Calculated properties

According to r2SCAN meta-GGA, Rh2CoTi (P4/mmm) (spin-restricted) has a volume of 13.3 Å³ per atom.
At the r2SCAN meta-GGA level, HfFe8Se15 (P1) shows a volume of 22.7 Å³ per atom.
According to r²SCAN+rVV10, V2AuS4 (Cm) has a volume of 16.9 Å³ per atom.
At the r²SCANh level, Zn3Ni36RhO40 (P-1) shows a volume of 9.1 Å³ per atom.
According to r2SCAN meta-GGA, Th4Si3S (Cmmm) has a volume of 26.8 Å³ per atom.
According to r2SCAN meta-GGA, Al36TaTi36Zr35 (R-3m) (spin-restricted) has a volume of 18.5 Å³ per atom.
According to r²SCAN+rVV10, Nd5TeSe4 (C2/m) has a volume of 27.3 Å³ per atom.
According to r2SCAN meta-GGA, CuWTi (P4/nmm) has a volume of 14.6 Å³ per atom.
According to r2SCAN meta-GGA, Co2Ce3Si4 (C2/m) has a volume of 18.7 Å³ per atom.
According to r²SCAN+rVV10, Sn7Zr10 (P-31m) has a volume of 22.5 Å³ per atom.
According to r²SCAN+rVV10, zinc-blende InAs has a volume of 28.1 Å³ per atom. As measured, it has a volume of 27.79 Å³/atom (diffraction).
According to r²SCAN+U, Y3Fe4GaO12 (I-42d) has a volume of 11.8 Å³ per atom.
According to r2SCAN meta-GGA, BaSrNb2O6 (Fm-3m) has a volume of 13.5 Å³ per atom.
At the optB88-vdW level, 1T-PtS2 (P-3m1) shows a volume of 19.0 Å³ per atom. Experimentally, it has a volume of 18.26 Å³/atom (diffraction).
At the r²SCAN+rVV10 level, Al4SbP3 (Amm2) shows a volume of 22.4 Å³ per atom.
According to r2SCAN meta-GGA, Zn2Pd6Na (P4_2/mnm) has a volume of 14.9 Å³ per atom.